Computed values

r²SCAN predicts that a neutral lanthanum vacancy in LaGa<sub>2</sub> (Cmmm) ((11-20)-oriented, in-plane biaxial strain of -2.4%, supercell size 24 atoms) has a density of states within about 0.4 eV of the Fermi level of 0.509 states/eV per atom.
PET-OMat-S (machine-learned potential) gives the (110) surface of CsCl-type LiAg (Pm-3m) (8.8 Å film) a surface energy of 0.59 J/m2.
HSE gives a neutral bismuth antisite on the selenium site (next to 3 Bi) in a sheet of BiSbSe<sub>3</sub> (supercell of 35 atoms at an in-plane biaxial strain of +1.5%) (remark: doubtful) a net spin moment of the cell of 1 μB.
AM05 gives Al substituting for Mg in MgGa3 (P63/mmc) (1 in 6) (remark: doubtful: it includes the strain energy of another functional's geometry) a substitution energy of 0.61 eV.
GGA-PBEsol gives a (100)-oriented CoFe surface (Cmmm) (8.3 Å thin film) a net magnetic moment of 2.24 μB/atom.
PET-OMat-S+D3(BJ) (machine-learned potential) gives BiSbSeTe<sub>2</sub> (R3m) an elastic constant C44 of 31.34 GPa and a Poisson's ratio (Hill average) of 0.284.
GGA-PBEsol gives Ba<sub>4</sub>Ta<sub>2</sub>O<sub>9</sub> (P6<sub>3</sub>/m) a lattice constant a of 6.047 Å and a lattice constant c of 16.45 Å. Experimentally, it has a = 6.189, c = 16.128 Å (diffraction).
PET-OMat-S (machine-learned potential) predicts that FeCo<sub>8</sub>Se<sub>6</sub>S<sub>2</sub> (I4/mmm) has a formation energy of -0.27 eV/atom.
r²SCAN predicts that the (001) surface plane of Sr (strontium) (Im-3m) (7.0 Å thin film) has a surface energy of 0.38 J/m2.
GGA-PBEsol gives the (110) surface of KMnFeAs2 (Cmme) (4.9 Å film) a density of states within about 0.2 eV of the Fermi level of 0.663 states/eV per atom, a spin polarisation near the Fermi level of -20.31 % and a largest spin moment on one atom of 2.573 μB.
GGA-PBE gives a (10-10)-oriented V<sub>3</sub>CN<sub>2</sub> surface (P-3m1) (10.1 Å thin film) a mean distance to the nearest neighbour of 1.938 Å, a distance between the film's outermost nuclei of 9.113 Å and a shortest distance between two atoms of 1.808 Å.
PBE0@PBE predicts that a (010)-oriented InGaAlP<sub>3</sub> surface (Cm) (8.0 Å thin film) has an ionization energy of 6.28 eV.
MACE-MPA-0 (machine-learned potential) gives Y6Fe3Cu (P-3) a bulk modulus of 54 GPa.
GGA-PBEsol predicts that a neutral vanadium vacancy in TiVO<sub>4</sub> (P1) (36 atoms per supercell) (remark: doubtful) has a density of states within about 0.4 eV of the Fermi level of 0.138 states/eV per atom and a spin polarisation near the Fermi level of 45.68 %.
GGA-PBE gives lanthanum substituting for cerium in CeAuSn (P6<sub>3</sub>mc) (with 25% lanthanum) a lattice constant a of 4.803 Å, a mean distance from the doped site to its 14 nearest neighbours of 3.497 Å and a change in volume per atom of 1.197 %.
SCAN gives a neutral native oxygen interstitial in CoZnO<sub>3</sub> (R-3) (40 atoms per supercell) a net spin moment of the cell of 8 μB and a largest spin moment on one atom of 0.660 μB.
r²SCAN gives a (110)-oriented β-cupric pyrophosphate surface (5.2 Å thin film) a largest spin moment on one atom of 0.656 μB.
LDA predicts that a (010)-oriented GeSi<sub>2</sub>N<sub>4</sub> surface (P2<sub>1</sub>/m) (4.4 Å thin film) has an electron affinity of 5.67 eV.
GGA-PBEsol predicts that a (10-10) film of NbN (about 10 Å thick, with Mo for the outermost Nb) has a mean distance to the nearest neighbour of 2.145 Å, a height between the outermost atoms of 8.838 Å and a distance from a replaced site to the nearest atom of the rest of the film of 2.100 Å.
revPBE+D3(BJ) predicts that nitrogen substituting for oxygen (4-fold site) in CdSnO<sub>3</sub> (cadmium metastannate) (R32) (with 16.7% nitrogen) has a net spin moment of the cell of 1 μB and a largest spin moment on one atom of 0.554 μB.
r²SCAN gives a neutral gallium vacancy in InAl<sub>2</sub>GaO<sub>6</sub> (R3) (40 atoms per supercell) a net spin moment of the cell of 3 μB and a largest spin moment on one atom of 0.582 μB.
r2SCAN+D4 gives a (001)-oriented rock-salt lanthanum monoantimonide surface (6.5 Å thin film) an ionization energy of 3.90 eV.
GGA-PBE predicts that NiAs-type PtPb has a density of states within about 0.2 eV of the Fermi level of 0.528 states/eV per atom and a mean Fermi velocity of 7.393 10⁵ m/s.
rev-vdW-DF2 predicts that the (11-20) surface of Ga3AlN4 (P3m1) (6.3 Å film) (remark: doubtful: it includes the strain energy of another functional's geometry) has a surface energy of 2.07 J/m2.